First-principles data

[r²SCAN+SOC] Al3PtRhRu (010) in Amm2, No. 38, 6.2 Å film: calculated band gap Eg = 0.0 eV
[HSE12] tetragonal yttrium niobate (001), 5.4 Å film: calculated band gap Eg = 6.4 eV; vs experiment: YNbO4 (C2/c): optical gap 4.4 eV (at an unstated temperature, from Tauc plots of transmittance, on a single crystal)
[OFR2] ordered Zr0.5Ti0.5TeSe in P2/m, No. 10: calculated band gap Eg = 0.0 eV
[HSE] Ag3Rb2CsSb2 in R-3m, No. 166: calculated band gap Eg = 1.8 eV
[HSE] FeHfP in Pnma, No. 62: calculated band gap Eg = 0.0 eV
[HISS] Pt2TaS3Se3 in Cm, No. 8: calculated band gap Eg = 0.0 eV
[CAM-B3LYP] NbYSe4 in I41/a, No. 88: calculated band gap Eg = 3.7 eV
[GGA-PBEsol] Hf2TiMoSi2 in P21/m, (010) surface, 10.5 Å film: calculated band gap Eg = 0.0 eV
[HSE] CdHg2Zn2S5 in Cm: calculated band gap Eg = 1.6 eV
[HSE] ordered Cd0.5Hg0.5S0.5Se0.5 in P3m1, No. 156: calculated band gap Eg = 0.7 eV
[TM] Cd4ZnS4Te in Imm2, (100) surface, 8.3 Å film: calculated band gap Eg = 1.1 eV
[HSEsol] AlZn2Y4Mg (10-10) in R-3m, No. 166, 5.9 Å film: calculated band gap Eg = 0.0 eV
[HISS] AgAuSr in Pnma, No. 62: calculated band gap Eg = 0.0 eV
[r²SCAN] ordered Hf0.5Ti0.5ZrO in Pm, No. 6: calculated band gap Eg = 0.0 eV
[HSE] SnSr2Te3 in C2/c, No. 15: calculated band gap Eg = 1.9 eV
[rev-vdW-DF2] Sn4Cd3HgSe8 in R3m: calculated band gap Eg = 0.4 eV
[r²SCAN+SOC] In3Pd2Mg2 (110) in C2/m, No. 12, 7.8 Å film: calculated band gap Eg = 0.0 eV
[GGA-PBEsol] TaLa2LiO6 in R-3, No. 148: calculated band gap Eg = 3.9 eV
[LDA] In3RuY3Ge2 (10-10) in P-62m, No. 189, 18.8 Å film: calculated band gap Eg = 0.0 eV
[HSE] ZrScN2 (110) in P4/mmm, No. 123, 6.8 Å film: calculated band gap Eg = 0.0 eV
[GGA-PBEsol] Pd3Ir2 in R-3m, No. 166: calculated band gap Eg = 0.0 eV
[HSE] Sc2HfGa, (110) film, about 9 Å thick (on the ordered crystal's own axes), with In for the outermost Ga: calculated band gap Eg = 0.0 eV
[B1WC] AlInSe2 in Cm: calculated band gap Eg = 2.0 eV
[GGA-PBEsol] ordered Ba0.5Sr0.5Co2P4 in P4/mmm, No. 123: calculated band gap Eg = 0.0 eV
[MVS] ordered In0.25Al0.75N in R3m, No. 160: calculated band gap Eg = 2.0 eV
[HSE] La2S3 (lanthanum sulfide) in C2/m, No. 12, (010) facet, 6.3 Å film: calculated band gap Eg = 3.2 eV; vs experiment: bulk La2S3 (phase not stated): band gap 2.8 eV
[r²SCAN] ZnAgGd2 (110) in P4/mmm, No. 123, 7.6 Å film: calculated band gap Eg = 0.0 eV
[HISS] Nb3MoRu2, (010) film, about 13 Å thick ({110} on the underlying cubic axes), with Ir for the outermost Ru: calculated band gap Eg = 0.0 eV
[HSE] Zn5Hf4Ca (101) in P4/mmm, No. 123, 13.0 Å film: calculated band gap Eg = 0.0 eV
[optPBE-vdW] LaCrCl6 in Fm-3m: calculated band gap Eg = 1.4 eV
[HSE06+D3] Y2CI2 in P-3m1: calculated band gap Eg = 1.2 eV
[HSE] VNa2KO4, thin film exposing the (100) face, about 14 Å thick (on the ordered crystal's own axes): calculated band gap Eg = 5.0 eV